DFT results

Formula & Space group & System & Functional & Remark & Result & experimental value \\
\hline
Ti3Ta6Mo2W & Immm & - & SOGGA & doubtful: it includes the strain energy of another functional's geometry & mixing energy relative to TiTa2Mo and TiTa2W in the Immm structure 0.546 meV per atom & - \\
GdScO2 & R-3m & at 12 GPa & PBEsol & - & calculated VBM–CBM gap 0.00 eV & - \\
Pd3Al2GaO6 & C2/m & - & MACE-MPA-0 (machine-learned potential) & - & formation energy per atom -1.79 eV atom⁻¹ & - \\
BiTaO4 & C2 & - & r2SCAN & - & volume 15.4 Å³/atom & BiTaO4 (Pnna): volume = 13.72 Å³/atom (diffraction) \\
MgTiAuPt & F-43m & - & r2SCAN & - & DOS within ~0.2 eV of E_F 0.705 states/eV per atom; avg. Fermi velocity v_F 4.521 10⁵ m/s; free-carrier plasma energy averaged over all directions 5.028 eV; ρ × λ (directional average) 9.746 10⁻¹⁶ Ω m² & - \\
L12 TiPd3 & - & -2% biaxial strain in the (001) plane & PBEsol & - & volume 14.2 Å³/atom & unstrained TiPd3 (Pm-3m): volume = 13.94 Å³/atom (diffraction) \\
CdZn3Hg2S5Se & Cm & +2.4% biaxial strain in the (001) plane & PBEsol & without LO-TO splitting & highest optical phonon frequency at Γ 307 cm⁻¹ & - \\
AgCuZn4 & C2/m & - & PBEsol & - & resistivity ρ at 300 K 4.7 uOhm cm & - \\
AgZn2AlTe4 & I-42m & at 1.5 GPa & PBEsol & without LO-TO splitting & highest optical phonon frequency at Γ 323 cm⁻¹ & - \\
Ta3Mn3Ir3Al2Tl & Imm2 & - & SevenNet-0 (machine-learned potential) & - & bulk modulus K 170 GPa & - \\
InAl4P4As & R3m & - & MS2 & - & volume 21.9 Å³/atom & - \\
NaAg2AlF6 & R-3 & - & WC & - & formation energy per atom -2.32 eV atom⁻¹ & - \\
Co4Ni & Immm & - & r2SCAN & - & lowest Γ-point phonon frequency excluding acoustic modes (imaginary reported as negative) 122.3 cm⁻¹ & - \\
Cs2KMoCl6 & Fm-3m & - & AM05 & - & formation energy per atom -1.51 eV atom⁻¹ & - \\
LiGeP & P3m1 & - & WC & - & electron effective mass m* 0.35 mₑ & - \\
Cu2Ga2O5 & R3m & - & HSE06 & - & calculated VBM–CBM gap 0.00 eV & - \\
HfSnPtS6 & P3m1 & - & LDA & - & electron effective mass m* 0.49 mₑ & - \\
epsilon-CoSi & - & -1.5% uniaxial strain along [111] & PBEsol & without LO-TO splitting & highest optical phonon frequency at Γ 449 cm⁻¹ & unstrained CoSi (P213): highest zone-centre phonon = 420 cm⁻¹ (single crystal, infrared reflectivity) \\
La2O3 & P4_2/mcm & - & r2SCAN & - & volume 18.9 Å³/atom & La2O3 (Ia-3): volume = 18.62 Å³/atom (diffraction) \\
SnCdS2 & Pm & on the lattice of SnGeS2 & HSE06 & - & calculated minimum direct band gap 1.282 eV & - \\
SrCuBiS3 & Cmcm & - & r2SCAN & - & formation energy per atom -1.07 eV atom⁻¹ & - \\
Ti2HfNi & P4/mmm & - & HISS & - & volume 16.4 Å³/atom & - \\
CsLiTe & Pnma & - & EV93 & - & electron effective mass m* 0.34 mₑ & - \\
GaTaO4 & Cmmm & +3% uniaxial strain along [100], other dimensions held & PBEsol & - & ΔE vs. the undeformed cell 15.77 meV per atom; axial stress under uniaxial loading (tensile positive) 15.36 GPa & - \\
GeSi2 & P-3m1 & at 1.5 GPa & optB88-vdW & - & calculated minimum direct band gap 1.113 eV & - \\
NbCo2Al3 & P4/mmm & - & LDA & - & volume 12.7 Å³/atom & - \\
MnHgCl2 & C2/m & +2.4% biaxial strain in the (010) plane & HSE06 & doubtful: it relaxed to a cell whose proportions differ from the given one's by over 8% & ω_max(Γ) of the simulation cell 263.4 cm⁻¹; maximum site-projected spin moment 4.624 Bohr magnetons; ΔE vs. the undeformed cell 1.806 meV per atom; avg. in-plane stress (+ = tension) 0.373 GPa & - \\
In3GaP2As2 & Amm2 & - & RS-DDH & - & calculated minimum direct band gap 0.607 eV & - \\
KScTi2O6 & Imm2 & on the lattice of KScHf2O6 & r²SCAN-L & - & calculated VBM–CBM gap 2.17 eV & - \\
ε-InSe & - & +2.4% uniaxial strain along [0001], other dimensions held & rVV10 & - & calculated VBM–CBM gap 0.00 eV & unstrained InSe (P-6m2): band gap = 1.31 eV (4 K, near-band-edge photoluminescence peak) \\
GaB4P4Sb & I-4 & - & PBEsol & - & formation energy per atom -0.18 eV atom⁻¹ & - \\
MgZn2F6 & P-31m & at 8 GPa & mTASK & - & calculated VBM–CBM gap 7.59 eV & - \\